First-principles data

CdCo3O4 (P3m1) by DFT-r2SCAN -> largest local spin magnetic moment μ_spin 2.463 Bohr magnetons
CdSnO3 (R32), +3% biaxial strain in the (11-20) plane by PBE+D3 -> strain energy per atom 12.84 meV atom⁻¹, mean in-plane stress σ∥ (positive = tensile) 4.855 GPa
4H-Ge (P63/mmc), -3% biaxial strain in the (0001) plane by PET-OMAD-S (machine-learned potential) -> lowest optical phonon frequency at Γ (imaginary shown as negative) 44.13 cm⁻¹
ReNBr (P-6m2) by rVV10 -> density ρ 10.44 g cm⁻³, mean nearest-neighbour (NN) spacing 2.393 angstrom, lattice constant a 2.987 angstrom, lattice parameter c 11.53 angstrom, average nearest-neighbor distance at the 3-coordinate N site 2.100 angstrom
Sc2PbHfO6 (R-3), under 3 GPa by DFT-PBE -> hole conductivity effective mass (directional harmonic mean) 2.611 m_e
Li2HgPb (P63/mmc) by WC (remark: doubtful: differences from other cells or methods may come from unequal k-meshes, smearings or other settings; without LO-TO splitting) -> highest-frequency Γ mode without LO–TO splitting 389 cm⁻¹
NaLiNb2O6 (R3), +4.5% shear deformation between [0001] and [11-20] by DFT-PBE (remark: doubtful) -> electron effective mass 2.37 m_e
BeZnSeTe (P3m1) by DFT-PBEsol (remark: without LO-TO splitting) -> highest-frequency Γ mode without LO–TO splitting 460 cm⁻¹
Fe3Co2Pd2 (R3m), -3.6% uniaxial strain along [0001], other dimensions held by DFT (LDA) -> mean nearest-neighbour (NN) spacing 2.403 angstrom, shortest bond length from Fe to its first coordination sphere 2.307 angstrom, largest Fe–ligand distance in the first coordination shell 2.576 angstrom
SiGeO4 (Cmmm) by DFT-PBE -> lattice constant a 6.126 angstrom, b-axis length 6.202 angstrom, lattice parameter c 2.801 angstrom, density ρ 5.141 g cm⁻³, mean nearest-neighbour (NN) spacing 1.823 angstrom
InAlO3 (Pm-3m) by DFT-r2SCAN -> ΔHf -2.1 eV atom⁻¹
alpha-PbO2-type SnO2 (Pbcn) by rigid-ion Morse (force field) -> bulk elastic modulus 209 GPa; vs expt.: bulk modulus 208 GPa (powder, X-ray diffraction in a diamond anvil cell)
AgI (Cmcm) by DFT-r2SCAN -> density ρ 6.718 g cm⁻³, mean nearest-neighbour (NN) spacing 2.981 angstrom, lattice constant a 4.074 angstrom, b-axis length 13.59 angstrom, lattice parameter c 4.193 angstrom, average nearest-neighbor distance at the 7-coordinate Ag site 3.066 angstrom; vs expt.: AgI (β, wurtzite, P63mc): density 5.67 g/cm³
Mo3ReS8 (Pmm2), -0.5% axial strain in the [001] direction by PBE+D3(BJ) -> volume per atom 17 Å3/atom
Ag5CuBi2 (Pmm2) by DFT (LDA) (remark: doubtful: it includes the strain energy of another functional's geometry) -> ΔHf 0.2 eV atom⁻¹
InAlSe2 (Cm), +2% axial strain in the [100] direction by GLLB-SC -> calculated direct gap Eg,dir 1.800 eV
ScInYN3 (P-3m1), ε_biax = -0.75% in the (0001) plane by DFT-PBE -> electron effective mass 0.34 m_e
wurtzite ZnS, starting from the wurtzite structure by DFT-HSE06 -> calculated direct gap Eg,dir 3.304 eV; vs expt.: band gap 3.91 eV (2H, 2 K, gap at Gamma)
SrHfO3 (R3m) by PET-MAD-S 1.6+D3(BJ) (machine-learned potential) -> volume per atom 14 Å3/atom
RuCo4Si10 (I4/mmm) by PET-OMat-S (machine-learned potential) -> ΔHf -0.4 eV atom⁻¹
W2Mo2S7Se, 2D form by DFT-PBE (remark: doubtful) -> CBM depth below vacuum 4.0 eV
PbSnO2 (Cmc21), under 1.5 GPa by r2SCAN+rVV10 -> hole conductivity effective mass (directional harmonic mean) 1.083 m_e
MgMnOSe (Pm), ε_biax = +2% in the (010) plane by DFT-PBEsol -> net spin moment 0.0 Bohr magnetons per atom
NaCl-type CdS by r2SCAN+D3(BJ) -> calculated band gap 0.7 eV; vs expt.: CdS (hexagonal, P63mc): band gap 2.42 eV